Computed values

| compound | symmetry | case | functional | remark | result | experiment |
|---|---|---|---|---|---|---|
| Nb2MoHf3N6 | P-3m1 | - | MACE-MPA-0 (machine-learned potential) | - | formation energy per atom -1.26 eV atom⁻¹ | - |
| MnTe | P63/mmc | +1.5% biaxial strain in the (11-20) plane | WC+SOC | - | net magnetic moment μ 0.00 μ_B/atom | - |
| LiBr | F-43m | - | PBEsol | - | average volume per atom 24.5 A^3/atom | LiBr (Fm-3m): volume 20.81 Å³/atom (diffraction) |
| TiPbO3 | P4mm | +3.6% biaxial strain in the (100) plane | HSE06 | - | computed energy gap 2.80 eV | - |
| cubic double perovskite AlSr2SbO6 | - | - | WC | - | effective mass of electrons 0.30 m_e | - |
| CuAu-ordered In0.5Ga0.5Sb | - | - | revTPSS | - | computed energy gap 0.00 eV | In0.5Ga0.5Sb (alloy, F-43m): band gap 0.34 eV |
| Pb2CaSb2 | I4/mmm | at 4 GPa | revPBE | - | near-Fermi-level density of states (DOS, window half-width ≈ 0.2 eV) 0.436 states/eV per atom | - |
| L12 Ni3Mn | - | - | MS2 | - | average volume per atom 10.9 A^3/atom | volume 11.60 Å³/atom (diffraction) |
| SnZr2HfO8 | P-4m2 | - | GW (G₀W₀@PBE) | - | computed energy gap 3.63 eV | - |
| BaCsI3 | Pm-3m | - | AM05 | - | effective mass of electrons 0.32 m_e | - |
| Zr2Si3C5 | R3m | - | PBE | - | harmonic average of the effective mass of holes over crystal directions 0.192 m_e | - |
| PbHg2I6 | R3m | - | MACE-MPA-0+D3(BJ) (machine-learned potential) | - | lowest zone-center optical phonon frequency (negative if imaginary) 11.06 cm⁻¹ | - |
| ZrSiO4 | F-43m | at 5 GPa | PBE+SOC | - | computed energy gap 4.94 eV | ZrSiO4 (amorphous) at ambient pressure: band gap 6.0 eV |
| HfSiSe | P4/nmm | -2% biaxial strain in the (001) plane | PBEsol | - | ε⊥ (normal to the (001) plane) 2.051 % | - |
| K2Hg3Ge2S8 | C2 | +1.12% shear strain between [001] and [010] | PBE | - | computed energy gap 1.55 eV | unstrained K2Hg3Ge2S8 (monoclinic, C2): band gap 2.7 eV |
| Ag2SrAs2 | P4/nmm | - | PET-OMat-S (machine-learned potential) | - | average volume per atom 22.7 A^3/atom | - |
| Cu3Au-type Cu3Pt | - | - | PBEsol | - | formation energy per atom -0.13 eV atom⁻¹ | formation enthalpy -43.19 kJ/mol (powder, direct synthesis calorimetry) |
| TiSnO2Se | Pmm2 | - | PBEsol | doubtful | cell length c 4.635 Å | - |
| SnTiSr2O6 | Fm-3m | - | MACE-MPA-0 (machine-learned potential) | - | bulk modulus 153 GPa | - |
| ordered GeSe0.75S0.25 | P-1 | - | LDA | - | effective mass of electrons 0.17 m_e | - |
| ordered Ge0.75Si0.25O2 | R-3 | -1.2% biaxial strain in the (0001) plane | PBEsol | without LO-TO splitting | maximum zone-center phonon frequency (no LO-TO splitting) 756 cm⁻¹ | - |
| alpha-Si3N4 | P31c | -0.5% uniaxial strain along [0001] | GFN1-xTB (tight binding) | doubtful | harmonic average of the effective mass of holes over crystal directions 2.493 m_e | - |
| Ag3Cd | I4/mmm | - | LDA | - | density ρ 10.83 g/cm3; avg. NN distance rNN 2.868 Å; cell length a 4.064 Å; cell length c 8.094 Å; average of the 12 shortest interatomic distances from the Cd site 2.870 Å | - |
| gamma-Fe | - | - | PBEsol | not the ground state | near-Fermi-level density of states (DOS, window half-width ≈ 0.2 eV) 1.635 states/eV per atom; average band velocity magnitude at EF 3.782 10⁵ m/s; DOS spin polarization near EF -8.27 %; max. atomic spin moment ms 0.421 μ_B | ordered moment 0.7 μB (γ (fcc), for Fe, approximate, metastable γ-Fe at low temperature) |
| HfGeSi2O8 | Cmm2 | - | SevenNet-0+D3(BJ) (machine-learned potential) | - | lowest zone-center optical phonon frequency (negative if imaginary) 91.84 cm⁻¹ | - |
| HfSiO4 | Fmmm | -0.8% uniaxial strain along [010] | PBEsol | - | average volume per atom 23.4 A^3/atom | unstrained HfSiO4 (I41/amd): volume 10.73 Å³/atom (diffraction) |
| Sn2GeSiO8 | Cmm2 | - | LDA | - | computed energy gap 1.42 eV | - |
| Hg2O | Pn-3m | on the lattice of Ag2O | r2SCAN | - | near-Fermi-level density of states (DOS, window half-width ≈ 0.2 eV) 0.359 states/eV per atom | - |
| ordered Mg0.75Zn0.25Se0.25Te0.75 | R3m | - | PBE | - | harmonic average of the effective mass of holes over crystal directions 0.320 m_e | - |
| NiIn3 | Immm | - | PBE | doubtful: it includes the strain energy of another functional's geometry | formation energy per atom 0.04 eV atom⁻¹ | - |
| InB2N3 | P63/mcm | - | LDA | - | harmonic average of the effective mass of holes over crystal directions 1.024 m_e | - |
| ZnCuSe2 | R3m | +2% biaxial strain in the (0001) plane | LAK | - | near-Fermi-level density of states (DOS, window half-width ≈ 0.2 eV) 0.525 states/eV per atom; average band velocity magnitude at EF 4.232 10⁵ m/s | - |